First-principles data

Compound  Symmetry  Case  Method  Result  experiment
orthorhombic yttrium orthoaluminate  -  -2.4% biaxial strain in the (001) plane, other dimensions held  GGA-PBEsol  lowest q = 0 optical phonon frequency ν$_{opt}$ (minus sign if imaginary) 136.4 cm⁻¹; average ε$_∞$ 4.172; static refractive index n(0) averaged over directions 2.043  unstrained YAlO3 (Pnma): refractive index = 1.95; unstrained YAlO3 (orthorhombic distorted perovskite (Pbnm), Pnma): electronic permittivity = 3.677 (single crystal, along a, 300 K, spectroscopic ellipsometry)
Ca1 Ni1 Ru1 Si2  I$\bar{4}$m2, #119  on the lattice of CaPdRuSi2  GGA-PBEsol  lowest q = 0 optical phonon frequency ν$_{opt}$ (minus sign if imaginary) 172.3 cm⁻¹  -
Mo1 Nb1 P3 Ti1  R3, #146  -  HSE  lowest q = 0 optical phonon frequency ν$_{opt}$ (minus sign if imaginary) 206.9 cm⁻¹  -
Ca6 O2 Se3  C2/m, #12  -0.5% biaxial strain in the (001) plane  PET-MAD-S 1.6 (machine-learned potential)  lowest q = 0 optical phonon frequency ν$_{opt}$ (minus sign if imaginary) 43.48 cm⁻¹  -
Ag1 Ba1 Mg2 Si1  I4mm, #107  -  GGA-PBEsol  lowest q = 0 optical phonon frequency ν$_{opt}$ (minus sign if imaginary) 93.10 cm⁻¹; phonon-limited basal-plane resistivity at 300 K 21.48 μΩ-cm; c-axis electron-phonon resistivity at 300 K 16.98 μΩ-cm; EPC constant λ 0.265; electron MFP at 300 K 9.723 nm  -
Co1 Pt8  I4/mmm, #139  +1.5% biaxial strain in the (001) plane, other dimensions held  MEAM (force field)  lowest q = 0 optical phonon frequency ν$_{opt}$ (minus sign if imaginary) 92.59 cm⁻¹  -
YSc3In2N6  P3m1  +1.5% biaxial strain in the (10-10) plane  HISS  lowest q = 0 optical phonon frequency ν$_{opt}$ (minus sign if imaginary) 74.44 cm⁻¹  -
Ni4BC  P4/mmm  -  PET-OMat-S (machine-learned potential)  lowest q = 0 optical phonon frequency ν$_{opt}$ (minus sign if imaginary) 76.09 cm⁻¹  -
hafnium diselenide  Pbca, #61  -  MACE-MPA-0 (machine-learned potential)  lowest q = 0 optical phonon frequency ν$_{opt}$ (minus sign if imaginary) 45.10 cm⁻¹  -
K2 Pb1 Te4 Zr1  P2/m, #10  -  GGA-PBEsol  lowest q = 0 optical phonon frequency ν$_{opt}$ (minus sign if imaginary) 35.15 cm⁻¹  -
Au1 Ba1 In1  P$\bar{6}$m2, #187  on the lattice of BaPdIn  GGA-PBEsol  lowest q = 0 optical phonon frequency ν$_{opt}$ (minus sign if imaginary) 58.48 cm⁻¹  -
ordered MgSe$_{0.25}$Te$_{0.75}$  I$\bar{4}$2m, #121  -  GGA-PBEsol  lowest q = 0 optical phonon frequency ν$_{opt}$ (minus sign if imaginary) 54.59 cm⁻¹; average ε$_∞$ 5.460; static refractive index n(0) averaged over directions 2.337; birefringence (n$_e$ − n$_o$) 0.004  -